compound & space group & case & method & remark & electron affinity χ [eV] & experimental value \\
\hline
monoclinic InSe & - & 2D sheet, layer count 1 & DFT-LDA & - & 3.95 & InSe (layered, R3m): electron affinity = 4.45 eV (few layers) \\
α-GeTe(11$\bar{2}$0) slab & R3m, no. 160 & 8.3 Å thick film & RPBE & - & 3.68 & GeTe (R3m): electron affinity = 4.2 eV (2e+20 carriers per cm³, from Al-Al2O3-GeTe junction, tunnelling) \\
HgInAlO$_{4}$ (mercury indium aluminum oxide) & R3m, no. 160 & (11$\bar{2}$0) face, 8.4 Å thick film & GGA-PBE & - & 5.11 & - \\
CdZnSeTe(11$\bar{2}$0) slab & R3m, no. 160 & 8.4 Å thick film & GGA-PBE & - & 3.74 & - \\
wurtzite InP(11$\bar{2}$0) slab & - & 6.3 Å thick film & GGA-PBE & - & 4.18 & InP (zincblende, F-43m): electron affinity = 4.37 eV \\
CrOCl & - & 2D sheet & DFT-LDA & - & 5.16 & - \\
In$_{2}$Al$_{3}$As$_{5}$ (indium aluminum arsenide) & Imm2, no. 44 & (100) face, 6.2 Å thick film & PBE0@PBE & - & 4.38 & - \\
Si$_{2}$GeN$_{4}$(010) slab & P2$_{1}$/m, no. 11 & 4.5 Å thick film & GGA-PBE & - & 5.36 & - \\
PbTe & P63/mmc & (010) surface, 7.7 Å film & r2SCAN meta-GGA & - & 4.01 & PbTe (Fm-3m): electron affinity = 4.7 eV \\
In$_{2}$Al$_{3}$GaSe$_{4}$S$_{2}$ & - & 2D sheet & GGA-PBEsol & doubtful & 3.94 & - \\
Rb$_{3}$Bi intermetallic & P6$_{3}$/mmc, no. 194 & (0001) face, 17.4 Å thick film & r2SCAN meta-GGA & - & 1.84 & - \\
rutile GeO2 & P42/mnm & (100) surface, 4.5 Å film & r2SCAN meta-GGA & - & 6.07 & - \\